Calculated properties

[LDA] defect chalcopyrite HgGa2Se4 (I-4): direction-averaged hole mass mh (harmonic mean) = 0.200 mₑ
[LDA] Co3Au3InSn (Pmm2): density of states N(E) averaged over approximately EF ± 0.2 eV = 0.845 states/eV per atom, spin polarisation of the electronic states near the Fermi level = -52.53 %, maximum site-projected spin moment = 1.799 Bohr magnetons
[PBE] HgBaSe2 (R-3m): incompressibility = 21 GPa
[SCAN] Mn3Ge (Pm-3m): magnetic moment = 1.8 μ_B/atom; vs experimental value: Mn3Ge (D0_22, I4/mmm): saturation moment per atom = 0.23 μB (298 K, composition Mn3.4Ge)
[HSE06] NiNa2O2 (P21/m): computed bandgap energy = 3.5 eV
[r²SCAN] Au4In7Bi (Amm2): computed bandgap energy = 0.0 eV
[r²SCAN] ordered W0.5Mo0.5S1.25Se0.75, nanosheet, +3.6% in-plane uniaxial strain perpendicular to the shortest lattice vector, other dimensions fixed: mean nearest-neighbour distance = 2.446 Å, distance between the outermost atomic planes = 3.265 Å, shortest Se–neighbor distance in the first coordination shell = 2.526 Å, maximum distance from Se to its first-shell neighbors = 2.567 Å
[r²SCAN] Pb3SnTe4 (R3m): average volume per atom = 35 Å³ per atom
[PBEsol] zinc-blende CdTe, ε_[111] = +0.5%, uniaxial: E(ε) − E(0) = 0.091 meV atom⁻¹, uniaxial stress (+ tensile, − compressive) = 0.258 GPa
[PBEsol] ordered Zr0.5Ti0.5O2 (Cm), biaxially strained by +2.4% in the (010) plane, cell otherwise fixed: computed direct gap Eg,dir = 2.953 eV; vs experimental value: unstrained Zr0.5Ti0.5O2 (alloy, Pbcn): band gap = 3.65 eV (diffuse reflectance at room temperature)
[PBEsol] ordered Sc0.375In0.25Al0.375N (C2/m), C2/m atomic arrangement with 67% mixed pairs: energy relative to the C2/m ordering with 33% unlike pairs = 12.89 meV atom⁻¹
[PBEsol+D3] HgCd2SeTe2 (I-4m2): average volume per atom = 32 Å³ per atom
[PBE] BaMgTi2O6 (R3m): direction-averaged hole mass mh (harmonic mean) = 1.498 mₑ
[GFN1-xTB (tight binding)] SnSi5C6 (Cm), ε_[001] = -0.75%, uniaxial: electron effective mass = 0.70 mₑ
[HSE06@PBE] ordered AlP0.5Sb0.5 (R3m): computed bandgap energy = 1.0 eV
[r2SCAN+rVV10] CsLiH4SO5 (Cm), -3% biaxial strain in the (001) plane: electron effective mass = 1.10 mₑ